Calculated properties

At the PET-MAD-S 1.6 (machine-learned potential) level, trigonal MgHg2PAs (No. 156) (remark: without LO-TO splitting) shows an ω_max(Γ) of 173 cm⁻¹.
At the LDA level, tetragonal Al3PAs2 (No. 119) (uniaxially strained by +2.25% along [100]) shows a total energy per atom referenced to zero strain of 3.729 meV/atom and a longitudinal stress in uniaxial tension (+) or compression (−) of 2.466 GPa.
At the LDA level, Zr6BSnSi (P-62m) shows a calculated bandgap energy of 0.00 eV.
According to PBE+U, orthorhombic Ba4La2Fe6O13 (No. 69) has a unit-cell edge length a of 7.883 Å, a b lattice parameter of 8.594 Å and a lattice parameter c of 23.45 Å.
At the r²SCAN level, orthorhombic Nb3Mo3Al2 (No. 25) (uniaxially strained by -0.8% along [100]) shows a d_max from Al to its first coordination shell of 2.856 Å and a mean ε_trans of 0.203 %.
According to vdW-DF-cx, rhombohedral CaSc2NbO6 (No. 155) (remark: doubtful: it includes the strain energy of another functional's geometry) has an E_form of -3.26 eV per atom.
According to PBE, hcp Hf (P63/mmc) (remark: without LO-TO splitting) has an ω_max(Γ) of 96 cm⁻¹.
According to PET-OMAD-S (machine-learned potential), trigonal SbGa2AlN4 (No. 156) has an average volume per atom of 12.5 Å3/atom.
According to vdW-DF-cx, monoclinic Ir2Cu3Al3 (No. 12) has a density of states N(E) averaged over approximately EF ± 0.2 eV of 0.326 states/eV per atom.
At the SevenNet-0+D3(BJ) (machine-learned potential) level, monoclinic ordered GaP0.625As0.375 (No. 6) shows an E_form of -0.37 eV per atom.
According to PBE+D3(BJ), rhombohedral Li4PCl (No. 166) (remark: doubtful) has a mean electronic dielectric constant ε∞ of 4.596 and a long-wavelength index of refraction (isotropic average) of 2.144.
According to PBEsol, trigonal ordered ZnS0.75Se0.25 (No. 156) (+0.5% (11-20) biaxial strain) has a unit-cell edge length a of 3.846 Å, a lattice parameter c of 12.63 Å, a density of 4.502 g/cm^3, an average distance from each atom to its closest neighbor of 2.340 Å, a shortest bond length from S to its first coordination sphere of 2.323 Å and a d_max from S to its first coordination shell of 2.345 Å.
At the LDA level, trigonal ordered Zr0.5Ti0.5N (No. 156) (-0.5% (0001) biaxial strain) shows an average volume per atom of 10.3 Å3/atom.
At the LDA level, shandite-type Ni3Sn2S2 (R-3m) (at 15 GPa) shows an average volume per atom of 13.7 Å3/atom. Experiment gives Ni3Sn2S2 (R-3m) at ambient pressure a volume of 16.25 Å³/atom (diffraction).
According to B3PW91, tetragonal ordered Sn0.25Si0.25Ge0.5 (No. 122) (uniaxially strained by +2% along [001]) has a calculated bandgap energy of 0.97 eV.
At the PET-OMat-S (machine-learned potential) level, rhombohedral TiOF (No. 166) (-0.5% (0001) biaxial strain) shows an average volume per atom of 10.5 Å3/atom.